When Co2Pd3Ni3 intermetallic in No. 6 is calculated with PBEsol, the DOS within ~0.2 eV of EF is 1.083 states/eV per atom, the spin polarization P close to the Fermi level is -73.93 % and the maximum spin magnetic moment on a single atom is 1.931 Bohr magnetons.

We ran r²SCAN on USbTe in No. 129 and found that its heat of formation is -0.96 eV per atom.

We ran SevenNet-0 (machine-learned potential) on CsGeF3 in No. 161 and found that its bulk modulus K is 12 GPa.

We ran PET-OMat-S (machine-learned potential) on Cs2PdBi2 in Cmcm and found that its heat of formation is -0.37 eV per atom.

When Ta5Al intermetallic in No. 12 (at p = 6 GPa) is calculated with HSE06, the DOS within ~0.2 eV of EF is 0.546 states/eV per atom.

We ran HSE06 on barium lead oxide (Ba3PbO5) in No. 215 and found that its computed minimum direct band gap is 1.893 eV.

When CdPtSn intermetallic in No. 216 is calculated with SCAN+rVV10, the mean atomic volume is 21.1 Å3/atom.

When C5H10N2NiO8 in P-1 (at 4 GPa) is calculated with BEEF-vdW, the net spin moment is 0.08 μ_B/atom.

We ran PBEsol on In2B3N5 in I-4m2 (at 8 GPa) and found that its mean atomic volume is 8.7 Å3/atom.

We ran PBEsol on Pu2Au2In intermetallic in No. 127 (remark: not the ground state) and found that its mean atomic volume is 23.5 Å3/atom.

As measured, WSSe (P3m1) has an optical gap of 1.9 eV (film, 1 layer, 0 K, photoluminescence). We ran HSE06@PBE on WSSe in No. 164 and found that its computed VBM–CBM gap is 1.29 eV.

When Ga2Al4As3Bi3 in No. 156 is calculated with r2SCAN+D3(BJ), the mean atomic volume is 27.1 Å3/atom.